r2SCAN meta-GGA predicts that the (010) surface of Ag2CdSiS3Se [Cm] (3.9 Å film) has an electron affinity of 3.51 eV.
DFT (PBEsol) predicts that Rb_Cs in trigonal CsCaInBr₆ [P312] (1 out of 6) has a substitution energy of 0.19 eV.
HSEsol predicts that the (100) surface of MgCdSSe [Pmn21] (8.3 Å film) has a computed band gap of 3.12 eV.
r2SCAN meta-GGA gives cubic V₃Cr₄W [Im-3m] a density of states within about 0.4 eV of the Fermi level of 0.801 states/eV per atom and an energy of mixing from V3W5 and V3Cr5 in the Im-3m structure of 3.568 meV/atom.
PBEsol+D3 predicts that orthorhombic ordered HgSe₀.₅Te₀.₅(110) surface [Pmn2₁] (t_film = 12.0 Å) (remark: doubtful: it includes the strain energy of another functional's geometry) has a surface energy of 0.46 J/m².
r2SCAN meta-GGA predicts that Au substituting for W in W2C [P-31m] (1 in 18) has a density of states within about 0.4 eV of the Fermi level of 0.453 states/eV per atom.
DFT-LDA gives tetragonal MgAlFe₂Ni₄C₂ [I4/mmm] (remark: doubtful: it includes the strain energy of another functional's geometry) an energy of formation of -0.15 eV per atom.
As measured, bulk MoB2 (hexagonal, P6/mmm) has a band gap of 0 eV (metallic, no gap). optB86b-vdW gives AlB2-type molybdenum diboride(11-20) surface (t_film = 4.5 Å) a computed band gap of 0.00 eV.
DFT (PBEsol) predicts that tetragonal ordered PbS₀.₂Se₀.₄Te₀.₄(110) surface [I4mm] (t_film = 8.8 Å) has a computed smallest direct gap of 0.837 eV.
DFT (PBEsol) predicts that tetragonal Cr₁₂Ga₂Sn [I4/m] has an elastic constant C33 of 400.0 GPa, an elastic constant C44 of 132.5 GPa, a highest zone-centre vibration of the computed cell of 355.7 cm⁻¹, an energy of mixing from Cr4Sn and Cr4Ga in the I4/m structure of 1.464 meV/atom, a Poisson's ratio (Hill average) of 0.282 and a longitudinal speed of sound in a polycrystal of 7.000 km/s.
DFT (PBEsol) predicts that neutral Ge_Sn (next to 3 Ge and 1 Sn) in triclinic Sn₂Ge₅ [P-1] (28-site supercell) has a density of states within about 0.4 eV of the Fermi level of 0.090 states/eV per atom.
Experiment gives Cu0.8Au0.2 (alloy) a mean surface energy of 1.16 J/m² (1123 K). DFT-LDA gives orthorhombic AuCu₄(010) surface [Immm] (t_film = 3.5 Å) a surface energy of 2.23 J/m².
MACE-MPA-0 (machine-learned potential) gives neutral V_In (site 3 of 4) in monoclinic In₂GaP₃ [Cm] (36 atoms per supercell, pure elements as reference) a defect formation energy of 2.49 eV.
Measurements on Mg0.25Zn0.75O (alloy, wurtzite, P63mc) find a band gap of 3.8 eV (film, 300 K, optical absorption). HSEsol gives the (100) surface of MgZn3O4 [C2/m] (11.0 Å film) a computed smallest direct gap of 3.216 eV.
HISS gives CaAl4 [Fmmm] a computed band gap of 0.00 eV.
SevenNet-0 (machine-learned potential) gives TiFe2Zn20 [Fd-3m] a bulk modulus of 95 GPa.